{"formula": "ZnInGaO₄", "sg": "No. 160", "case": "scandium on the gallium site, ordered model, neutral, averaged over directions", "xc": "HSE06 (partly with r2SCAN force constants) + T-matrix and Boltzmann transport", "remark": "the same calculation in r2SCAN missed its lab check; the real, disordered material conducts heat much less well", "300 K lattice thermal conductivity at a defect density of 1E17 cm-3 [W m-1 K-1]": 25.4, "κph (T = 300 K, n_def = 1 × 10¹⁸ cm⁻³) [W m-1 K-1]": 25.4, "lattice thermal conductivity (LTC) with 1 × 10^19 defects/cm^3 at T = 300 K [W m-1 K-1]": 25.3, "lattice thermal conductivity κL (300 K, 1e20 defects/cm³) [W m-1 K-1]": 24.9, "phononic thermal conductivity at 300 K with 1 × 10²¹ defects per cubic centimetre [W m-1 K-1]": 21.6}
{"formula": "amorphous In-Ga-Zn-O (In:Ga:Zn = 5:1:6)", "case": "In atom (neighbours O at 2.05, 2.09 and 2.22 Å; nearest metal Zn at 3.09 Å; 2.04 Å from the defect) with the most spin in its sphere at an O vacancy (charge +1; the missing O was bonded to 1 In and 3 Zn; nearest metals In at 2.0 Å, Zn at 2.4 Å, Zn at 2.5 Å, Zn at 2.7 Å and Zn at 3.7 Å)", "xc": "HSE06 on r2SCAN geometries", "remark": "a learned potential made the glass; this form is never the stable one in HSE06", "s-projected atomic spin population (PAW sphere) [electrons]": 0.170, "spin-up minus spin-down p occupancy of the atom's PAW sphere [electrons]": 0.108, "d-projected spin population within the atomic PAW sphere [electrons]": -0.001}
{"formula": "reaction AlH(Cp)* → Al(Cp)* + H* on Al-terminated Al3Ti(110)", "xc": "rev-vdW-DF2", "remark": "this method missed its lab check", "Ea from the adsorbed reactant [eV]": 0.40}
{"formula": "c-BN", "case": "antimony on the boron site, charge +2, no free-carrier scattering, 1e20 defects/cm³", "xc": "PBEsol (partly with r2SCAN force constants) + T-matrix and Boltzmann transport", "remark": "the same calculation in r2SCAN missed its lab check on dopants that give free carriers; the defect's scattering is probably a little low; from a small supercell, whose images affect the defect strongly", "reduction in lattice thermal conductivity at 300 K [%]": 65, "defect contribution to the thermal resistivity at 300 K [m K/kW]": 2.1}
{"formula": "Mg-doped anatase TiO₂ with 1 Mg substituting for Ti and 1 oxygen vacancy per 16 formula units", "case": "lowest arrangement found, stress-free, space group Pm, the ideal anatase cell's axes a ≤ b", "xc": "PBEsol", "remark": "the same calculation in r2SCAN+rVV10 missed its lab check; the cell is polar, so this may be a frozen ferroelectric's response", "a-axis soft-mode frequency [1/cm]": 194, "soft-mode wavenumber along b [1/cm]": 121, "ω_soft (E ∥ c) [1/cm]": 310, "proportion of the ionic dielectric response along a arising from the soft phonon": 0.13, "soft-mode fraction of the ionic dielectric tensor component ε_ion,bb": 0.22, "relative weight of the soft mode in the phonon part of the permittivity (E ∥ c)": 0.32}
{"formula": "θ-CuAl₂ (101)[010] STGB containing Ru substituted for Cu", "case": "4.34 solute atoms per nm²", "xc": "r²SCAN", "remark": "a lower structure of the clean boundary exists", "closest Ru-Al approach [Å]": 2.43, "closest Ru-Cu approach [Å]": 2.57, "Bader charge of the Ru solute [e]": -4.19, "extra boundary-normal displacement of the grains compared with the clean boundary (positive = expansion) [Å]": 0.25}
{"formula": "bare TiN(100) surface", "case": "inhibitor layer of butanal (bound by butanal → C4H7O* + ½ H2), 1.78 nm² cell", "xc": "optB88-vdW//r2SCAN+rVV10", "remark": "r2SCAN+rVV10 missed its lab check on layers' densities and losses", "coverage-dependent reaction energy per added molecule (4.5 to 5 molecules per nm²) [eV]": -1.13, "coverage-dependent reaction energy per added molecule (5 to 5.6 molecules per nm²) [eV]": -1.04, "coverage-dependent reaction energy per added molecule (5.6 to 6.2 molecules per nm²) [eV]": -0.61}
{"formula": "CaTiO₃ in its perovskite form", "case": "(111) film at +2% biaxial strain, space group Pc, pseudocubic axes a ≤ b ≤ c, single domain at 0 K and fixed strain", "xc": "PBEsol", "remark": "the same calculation in r2SCAN+rVV10 missed its lab check; the cell is polar, so this may be a frozen ferroelectric's response; r2SCAN+rVV10 overestimates undoped CaTiO3's permittivity", "mean static relative permittivity": 192, "static k value in the film thickness direction": 205, "total (electronic + ionic) dielectric constant along a": 244, "static κ along the b axis": 244, "zero-frequency relative permittivity for E ∥ c": 88.4}
{"formula": "capacitor at V = 0 (film: wurtzite AlN (0001), both electrodes: NiSi₂ (001) with Ni termination)", "case": "8 cation planes thick, fluorite-type NiSi2 strained to fit the film, abrupt single-domain model, planes counted from the interface that the polarization points away from", "xc": "r2SCAN+rVV10", "remark": "not checked against measurements; an electrode reconstructed", "mean Bader charge per cation in cation plane 1 [e]": 2.39, "mean Bader charge per cation in cation plane 2 [e]": 2.39, "mean Bader charge per cation in cation plane 3 [e]": 2.40, "mean Bader charge per cation in cation plane 4 [e]": 2.40, "mean Bader charge per cation in cation plane 5 [e]": 2.40, "mean Bader charge per cation in cation plane 6 [e]": 2.40}
{"formula": "ε-HfH2", "sg": "I4/mmm", "xc": "RPBE", "a [Å]": 3.511, "cell length c [Å]": 4.341, "lab value": "a = 3.478, c = 4.361 Å (diffraction)"}
{"formula": "CHCHCH(ads) → C₂H₂(ads) + CH(ads) on PtSi(011) with Si termination, axes b < a < c", "xc": "RPBE//rev-vdW-DF2", "remark": "the surface itself rearranges", "Ea from the adsorbed reactant [eV]": 2.57}
{"formula": "α-cristobalite SiO₂(101) slab with single (Q3) silanols at a coverage of 4.9 nm⁻²", "case": "Sn atom (in C4H12N2Sn; bonded to 2 N, and to O of the surface) of the adsorbed product of the step O-Sn(NMe2)3* + H → O-Sn(NMe2)2* + HNMe2 (earlier: Sn(NMe2)4 binds at O-H and loses NMe2 as HNMe2), coverage 0.61 per nm²", "xc": "r2SCAN ΔSCF on r2SCAN+rVV10 geometries", "remark": "not checked against measurements; the product may have lower forms", "core-level Sn 3d5/2 binding-energy shift (relative to Sn bonded to 4 N in gaseous Sn(NMe2)4) [eV]": 0.45, "initial-state part of the Sn 3d5/2 shift (relative to Sn bonded to 4 N in gaseous Sn(NMe2)4) [eV]": 1.03, "final-state (screening) part of the Sn 3d5/2 shift (relative to Sn bonded to 4 N in gaseous Sn(NMe2)4) [eV]": -0.58}
{"formula": "sinoite (Si₂N₂O)", "case": "nitrogen–silicon divacancy, charge +1, spin 1, about C1 symmetry, nucleus: N with 1 N at 1.40 Å and 2 Si at 1.82 to 1.95 Å, 5.05 Å from the atom with the most spin", "xc": "HSE06", "isotropic part of the nitrogen-14 hyperfine tensor [MHz]": 10.9, "b(¹⁴N) in A∥ = a + 2b [MHz]": 12.4, "Voronoi spin population of the atom [electrons]": 0.468, "s-projected spin magnetization within the atom's PAW sphere [electrons]": 0.014, "site-projected net spin of p character (PAW sphere) [electrons]": 0.311}
{"formula": "oxidation of the Si–Ge bond in the SiGe cluster model Si(GeH₃)F₂-GeH₃ by HO₂⁻ in water", "case": "3 further explicit waters, etchant at 1 mol/L, multistep oxidation", "xc": "LC-ωPBE-D3(BJ)/SMD//B3LYP-D4", "remark": "this method missed its lab check", "Gibbs free energy of the reactant complex relative to the separated reactants at 25 °C [kJ/mol]": 27.2, "relative Gibbs energy of the intermediate adduct (25 °C, separated reactants taken as zero) [kJ/mol]": -36.6, "G_rel of TS2 (Ge–O formation, Si–Ge and O–O scission, H-transfer, 25 °C, zero at isolated reactants) [kJ/mol]": 6.8, "G(product complex) − G(separated reactants) at 25 °C [kJ/mol]": -506.2}
{"formula": "free pair of neutral neon and cobalt atoms", "case": "lowest electronic state found, relative to the separate atoms", "xc": "scalar-relativistic ωB97M-V", "remark": "not checked against measurements", "two-body interaction energy at 0.15 Å separation [eV]": 9278.4, "two-body interaction energy at 0.2 Å separation [eV]": 5266.5, "two-body interaction energy at 0.25 Å separation [eV]": 3296.8, "two-body interaction energy at 0.3 Å separation [eV]": 2224.5, "two-body interaction energy at 0.35 Å separation [eV]": 1526.1, "two-body interaction energy at 0.4 Å separation [eV]": 1044.8}
{"formula": "Au(N₂)(g) dissociating to Au(g) and N₂(g)", "xc": "ωB97M-V//ωB97X-D3(BJ)", "remark": "not checked against measurements", "bond dissociation energy at 0 K [eV]": 0.02}